Calculations on the (10-10) face of titanium carbide (space group P6$_{3}$/mmc) (9.3 Å thick layer) with PBEsol yield a workfunction of 3.74 eV. Experimentally, TiC (Fm-3m) has a work function of 3.35 eV (thermionic emission).
Calculations on the (100) face of CdAl$_{2}$ (space group Immm) (13.0 Å thick layer) with LDA yield a workfunction of 4.24 eV.
With WC, we obtain for the (100) surface of TiPdSi2 (space group Pmn21) (5.9 Å film) a workfunction of 4.59 eV.
With LDA, we obtain for the (10-10) face of niobium carbide (space group P6$_{3}$/mmc) (12.8 Å thick layer) a workfunction of 4.01 eV. In the lab, NbC (Fm-3m) shows a work function of 3.8 eV.
Calculations on the (100) face of ordered Hf$_{0.25}$Ti$_{0.75}$ (space group Imm2) (9.0 Å thick layer) with RPBE yield a workfunction of 3.12 eV.
With PBEsol, we obtain for the (11-20) surface of Pb2SSe (space group R-3m) (6.4 Å film) a workfunction of 4.38 eV.
Calculations on the (100) face of CaNi$_{2}$As$_{2}$ (space group I4/mmm) (8.2 Å thick layer) with PBE yield a workfunction of 4.09 eV.
Calculations on the (10-10) face of CoCuSn$_{2}$ (space group P-3m1) (13.8 Å thick layer) with r2SCAN yield a workfunction of 4.37 eV.
With r2SCAN, we obtain for the (100) face of SrSnP (space group P4/nmm) (4.3 Å thick layer) a workfunction of 3.42 eV.
Calculations on the (110) face of Heusler MnCo$_{2}$Si (space group Fm-3m) (3.9 Å thick layer) with LDA yield a workfunction of 4.99 eV.
Calculations on the (001) face of FeRu (space group Fd-3m) (7.3 Å thick layer) with r2SCAN+rVV10 (remark: not the ground state; doubtful) yield a workfunction of 4.72 eV.
With PBE, we obtain for the (100) face of HgIn$_{2}$ (space group I4/mmm) (6.8 Å thick layer) a workfunction of 3.83 eV.
With MS2, we obtain for the (100) face of lanthanum ditelluride (space group Pma2) (11.3 Å thick layer) a workfunction of 4.94 eV.
With PBE+D3(BJ), we obtain for a 2D form of zirconium ditelluride (space group P-3m1) (N = 3 layers) a workfunction of 4.90 eV.
Calculations on the (100) face of IrCu$_{5}$ (space group C2/m) (12.5 Å thick layer) with r2SCAN yield a workfunction of 5.06 eV.
With PBEsol, we obtain for the (11-20) face of NiAs-type chromium monotelluride (8.1 Å thick layer) a workfunction of 4.30 eV.
With PBE+D3(BJ), we obtain for a 2D form of niobium diselenide (space group P6$_{3}$/mmc) (N = 4 layers) a workfunction of 5.59 eV. As measured, NbSe2 (P63/mmc) has a work function of 5.9 eV.
Calculations on the (110) face of cubic SbNa$_{3}$ (8.0 Å thick layer) with PBE yield a workfunction of 3.59 eV.
Calculations on the (101) face of Th$_{2}$Al (space group I4/mcm) (6.7 Å thick layer) with PBEsol yield a workfunction of 3.31 eV.
With optB86b-vdW, we obtain for a 2D form of TaSnSe$_{4}$ (space group P2/m) (1L nanosheet) a workfunction of 5.44 eV.
Calculations on Re$_\text{W}$ in a sheet of tungsten ditelluride (1 of 12 replaced) with PBEsol yield a workfunction of 3.62 eV.
Calculations on the (100) face of PdNiGeSi (space group Pmn2$_{1}$) (8.4 Å thick layer) with PBE yield a workfunction of 4.58 eV.
Calculations on the (001) face of rock-salt scandium phosphide (space group Fm-3m) (5.3 Å thick layer) with PW91 yield a workfunction of 4.06 eV.
Calculations on the (010) face of FeB-type lanthanum monosilicide (space group Pnma) (6.0 Å thick layer) with WC yield a workfunction of 2.73 eV.
With LDA, we obtain for a slab model of the (001) surface of indium phosphide (t ≈ 14 Å, outermost In atoms replaced with B) a workfunction of 6.02 eV.
Calculations on In$_\text{Sn}$ in a sheet of ZrSn$_{2}$S$_{6}$ (1 of 6 replaced) with PBE yield a workfunction of 6.73 eV.
Calculations on a 2D form of ordered Hf$_{0.5}$Zr$_{0.5}$VS$_{1.5}$Se$_{2.5}$ with PBEsol yield a workfunction of 5.41 eV.
Calculations on the (110) face of ZrTaC$_{2}$ (space group P4/mmm) (9.1 Å thick layer) with r2SCAN yield a workfunction of 3.41 eV.
With PBE, we obtain for the (110) surface of VCoSi (space group F-43m) (5.7 Å film) a workfunction of 4.42 eV.
With PBEsol, we obtain for a slab model of the (11-20) surface of tantalum nitride (t ≈ 9 Å, outermost Ta atoms replaced with Nb) a workfunction of 4.10 eV.
With PBE, we obtain for the (010) face of indium monoselenide (space group Pnnm) (11.1 Å thick layer) a workfunction of 4.13 eV. In the lab, InSe (R3m) shows a work function of 4.5 eV ((001) face, XPS secondary-electron cutoff).
Calculations on the (010) face of AgAu$_{2}$ (space group Immm) (6.1 Å thick layer) with WC yield a workfunction of 4.91 eV.